With rSCAN, we obtain for the (10-10) facet of hexagonal-diamond Ge (10.4 Å film, hydrogen-capped) an ionisation energy of 4.51 eV.
With PBEsol, we obtain for the Al-Cu compound AlCu [P21/m] a volume of 13.6 Å³ per atom. Experiment gives AlCu (C2/m) a volume of 14.03 Å³/atom (diffraction).